| Compound | Space group | System | Functional | Result | experiment |
|---|---|---|---|---|---|
| ordered In0.5Ga0.5As0.75Sb0.25 | #6 | - | DFT-PBEsol | unit cell dimension a 6.909 Å; cell length b 4.207 Å; c-axis lattice parameter 7.366 Å; mass per unit volume 5.551 g/cm^3; average nearest-neighbor distance 2.535 Å; cell angle beta (conventional cell) 90.20 ° | - |
| K3Ta2NbO9 | P4/mmm | - | DFT-PBEsol | unit cell dimension a 3.979 Å; c-axis lattice parameter 11.94 Å | - |
| ordered Mg0.75Zn0.25O | #221 | Al on the Zn site, 1/4 substitution | DFT-PBEsol | unit cell dimension a 4.242 Å; mean distance between the dopant and its 6 nearest neighbours 1.950 Å; volume change per atom 0.955 % | - |
| ordered Ga0.5Al0.5Bi | #1 | As on the Bi site (site 6 of 6), 1/12 substitution | DFT-PBE | unit cell dimension a 4.506 Å; cell length b 7.403 Å; c-axis lattice parameter 11.90 Å; mean distance between the dopant and its 4 nearest neighbours 2.565 Å; volume change per atom -2.873 % | - |
| ordered Mg0.5Zn0.5O | #38 | N on the O site (next to 2 Mg and 3 Zn), (10-10)-oriented, in-plane biaxial strain of -0.5%, 1 of 16 sites doped | DFT-PBEsol | unit cell dimension a 4.260 Å; cell length b 3.458 Å; c-axis lattice parameter 6.058 Å; mean distance between the dopant and its 5 nearest neighbours 2.017 Å; volume change per atom 0.034 % | - |
| trigonal Te | P3121 | P substituting for Te, 1 in 27 | PBE+D3(BJ) | unit cell dimension a 4.325 Å; c-axis lattice parameter 5.824 Å; mean distance between the dopant and its 2 nearest neighbours 2.586 Å; volume change per atom -1.975 % | - |
| HfNb2TiC4 | C2/m | - | DFT-PBEsol | unit cell dimension a 10.46 Å; cell length b 3.149 Å; c-axis lattice parameter 5.452 Å; mass per unit volume 8.642 g/cm^3; average nearest-neighbor distance 2.201 Å; cell angle beta (conventional cell) 99.98 ° | - |
| ClCu3S3Te | #160 | - | DFT-PBE | unit cell dimension a 7.444 Å; c-axis lattice parameter 10.36 Å; mass per unit volume 4.509 g/cm^3; average nearest-neighbor distance 2.338 Å; average distance between Cu and its 4 nearest neighbours 2.356 Å | a = 7.35, c = 10.387 Å (diffraction) |